Task: estimate the r²SCAN result for Se<sub>4</sub>TaTl<sub>3</sub> (space group I-43m).
Answer: atomic volume 31.7 Å³/atom

Q: What does r2SCAN+rVV10 give for S<sub>4</sub>W (space group Cm) (spin polarisation off)?
A: The atomic volume is 20.7 Å³/atom.

Task: estimate the r²SCAN result for GaIrNiZn (space group F-43m).
Answer: atomic volume 12.9 Å³/atom

Q: What does r2SCAN+U give for CdF<sub>6</sub>MoNa (space group P321)?
A: The atomic volume is 14.3 Å³/atom.

Q: What does r2SCAN+U give for BrF<sub>5</sub>FeK<sub>3</sub> (space group P4/m)?
A: The atomic volume is 19.6 Å³/atom.

Task: estimate the r2SCANh result for CrNdOS (space group R-3m).
Answer: atomic volume 17.8 Å³/atom

Task: estimate the r2SCAN+rVV10 result for Ag<sub>2</sub>LiS<sub>3</sub>Sb (space group Cc).
Answer: atomic volume 21.0 Å³/atom

Task: estimate the GGA-PBE result for O<sub>13</sub>Pb<sub>3</sub>Ta<sub>4</sub> (space group R3m).
Answer: atomic volume 15.2 Å³/atom

Task: estimate the r2SCAN+U result for AuF<sub>4</sub>Ni (space group P2/m).
Answer: atomic volume 13.3 Å³/atom

Task: estimate the r2SCAN+U result for Ni3Cr2O8 (space group R-3m).
Answer: atomic volume 10.5 Å³/atom

Task: estimate the r²SCAN result for Cd<sub>7</sub>Pt<sub>2</sub>Zn (space group R-3m).
Answer: atomic volume 23.4 Å³/atom

Q: What does r²SCAN give for BaMo<sub>3</sub>Sb<sub>3</sub> (space group P6<sub>3</sub>/m)?
A: The atomic volume is 26.6 Å³/atom.

Task: estimate the r2SCAN+U+rVV10 result for CoCrI<sub>4</sub> (space group P2<sub>1</sub>2<sub>1</sub>2).
Answer: atomic volume 32.2 Å³/atom

Q: What does r2SCAN+U give for Cl<sub>2</sub>Mn (space group P-3m1)?
A: The atomic volume is 22.6 Å³/atom.

Task: estimate the r²SCAN result for As<sub>4</sub>Ba<sub>2</sub>CoMn<sub>3</sub> (space group C2/c).
Answer: atomic volume 22.8 Å³/atom

Task: estimate the r²SCAN result for hexagonal CeOF2 (space group P6_3/mmc).
Answer: atomic volume 12.0 Å³/atom

Task: estimate the PBE+U result for BaCoF<sub>4</sub> (space group I4<sub>1</sub>/a).
Answer: atomic volume 17.4 Å³/atom
Measurements on BaCoF4 (Cmc21) find a volume of 15.11 Å³/atom (296 K, diffraction).

Task: estimate the r²SCAN result for zinc blende BeSe (space group F-43m).
Answer: atomic volume 17.2 Å³/atom

Q: What does r2SCAN+rVV10 give for AsBaSb (space group Cmcm)?
A: The atomic volume is 31.7 Å³/atom.

Task: estimate the r2SCAN+rVV10 result for orthorhombic NiSe<sub>5</sub>Ta<sub>2</sub>.
Answer: atomic volume 22.1 Å³/atom

Q: What does GGA-PBE give for Nb (space group Im-3m)?
A: The atomic volume is 18.1 Å³/atom.
Measurements on Nb (Im-3m) find a volume of 18.56 Å³/atom (diffraction).

Task: estimate the GGA-PBE result for Ta2Co3Ir (space group P-3m1).
Answer: atomic volume 13.5 Å³/atom

Q: What does r2SCAN+D4 give for PBrCl8 (space group Cm)?
A: The atomic volume is 28.3 Å³/atom.

Q: What does r2SCAN+U give for FeO (space group C2/m)?
A: The atomic volume is 10.3 Å³/atom.
When FeO (R-3m) is measured, the volume is 10.05 Å³/atom (10 K, diffraction).